[GW (G0W0 from PBEsol)] trigonal gallium aluminum nitride (GaAl₂N₃) in P3̄m1: calculated band gap = 4.34 eV; vs experiment: GaAl2N3 (alloy, P63mc): band gap 4.87 eV (film, optical transmittance and reflectance)
[HSE06 hybrid DFT] orthorhombic ordered PbS₀.₅Se₀.₅ in Pmmm: calculated band gap = 0.87 eV; vs experiment: PbS0.5Se0.5 (alloy, Fm-3m): band gap 0.33 eV (300 K)
[r2SCAN meta-GGA] monoclinic In₅GaAsP₂Sb₃ in Pm, sheared by +1.8% between the [010] and [001] axes: calculated band gap = 0.00 eV
[optB88-vdW] monoclinic niobium(V) oxide in P2₁/m, uniaxial strain ∥ [100]: -2.4%: calculated band gap = 2.62 eV; vs experiment: Nb2O5 (phase not stated): band gap 3.4 eV (n-type)
[DFT (PBEsol)] trigonal cesium hexafluorotitanate in P3̄m1, constrained to the Cs₂HfF₆ lattice: calculated band gap = 5.04 eV
[PBE0@PBE] tetragonal ordered W₀.₅Mo₀.₅O₃ in P4cc, under biaxial strain of -0.5% in the (100) plane: calculated band gap = 3.08 eV
[HSE06@PBE] hexagonal cadmium telluride: calculated band gap = 1.48 eV; vs experiment: CdTe (P63mc): band gap 1.47 eV (film, UV-Vis absorption)
[DFT (PBE)] LaAgPb5 in P4/mmm, +1.5% biaxial strain in the (001) plane: calculated band gap = 0.00 eV
[DFT (PBEsol)] Heusler LuAu₂In, under biaxial strain of -3% in the (001) plane: calculated band gap = 0.00 eV
[DFT-LDA] rhombohedral hafnium cobalt nickel silicide (Hf₂CoNiSi₂) in R3m: calculated band gap = 0.00 eV
[DFT (PBEsol)] HgTiNSb in P3m1: calculated band gap = 0.00 eV
[HSE06@PBE] β-NaFeO2-type magnesium silicon nitride, (100)-plane biaxial strain: -3%, cell clamped out of plane: calculated band gap = 6.07 eV; vs experiment: unstrained MgSiN2 (Pna21): band gap 5.6 eV (X-ray emission and absorption)
[r2SCAN meta-GGA] orthorhombic potassium lithium gold oxide (KLi₂AuO₂) in Ama2: calculated band gap = 1.86 eV
[DFT-LDA] Sc2MgO4 in R3m: calculated band gap = 2.78 eV
[DFT (PBEsol)] cubic hafnium tungsten carbide (HfWC₂) in Fd3̄m: calculated band gap = 0.00 eV
[rev-vdW-DF2] trigonal Na₃Bi₂PS₆ in P3̄m1: calculated band gap = 0.20 eV
[vdW-DF-cx] InGa3N3Sb in P3m1: calculated band gap = 0.00 eV
[GW (G0W0 from PBE)] CdCl2 in R-3m, +4.5% biaxial strain in the (0001) plane: calculated band gap = 4.92 eV; vs experiment: unstrained CdCl2 (R-3m): band gap 6.4 eV (single crystal, near-normal-incidence reflectance)
[PBEsol+D3(BJ)] rhombohedral ordered AlAs₀.₅P₀.₅ in R3m: calculated band gap = 1.24 eV
[HSE06 hybrid DFT] zirconium tin sulfide (ZrSn₃S₈), 2D sheet, under an in-plane biaxial strain of +1.2%: calculated band gap = 1.68 eV
[HSE06@PBE] hexagonal zinc telluride in P6₄22: calculated band gap = 1.28 eV; vs experiment: ZnTe (F-43m): band gap 2.26 eV
[DFT (PBE)] orthorhombic intermetallic CoPd₃Ni₂ in Amm2, under biaxial strain of +1% in the (001) plane: calculated band gap = 0.00 eV
[HSE06@PBE] orthorhombic zirconium diselenide in Pca2₁: calculated band gap = 1.41 eV; vs experiment: ZrSe2 (phase not stated): band gap 1.2 eV (single crystal, 298 K, indirect, E perpendicular to c, optical transmission)
[PBE0] rhombohedral scandium aluminum nitride (ScAl₅N₆) in R32: calculated band gap = 4.72 eV
[WC] lead tin oxide (PbSnO₂), 2D sheet, under an in-plane biaxial strain of +2%: calculated band gap = 2.34 eV
[r2SCAN meta-GGA] CaCuO2 in Cmcm: calculated band gap = 0.00 eV; vs experiment: CaCuO2 (P4/mmm): band gap 1.5 eV
[r2SCAN meta-GGA] monoclinic zinc metastannate in P2/c, under biaxial strain of -1% in the (001) plane (remark: doubtful: so small a gap may close between the k-points): calculated band gap = 0.04 eV; vs experiment: ZnSnO3 (phase not stated): band gap 3.5 eV (1e+20 carriers per cm³)
[LAK] hexagonal zirconium selenide (ZrSe) in P6₃/mmc, constrained to the ZrTe lattice: calculated band gap = 0.00 eV
[AM05] Li2Ga5 in P4/mbm: calculated band gap = 0.00 eV
[DFT (PBE)] monoclinic cadmium zirconium tantalum oxide (CdZrTa₂O₈) in Cm: calculated band gap = 3.26 eV
[DFT (PBE)] tetragonal ordered Ba₀.₅Sr₀.₅ZrO₃ in P4/mmm: calculated band gap = 3.30 eV
[revPBE] Ti3SiO8 in C2/m, +1.6% biaxial strain in the (001) plane: calculated band gap = 1.44 eV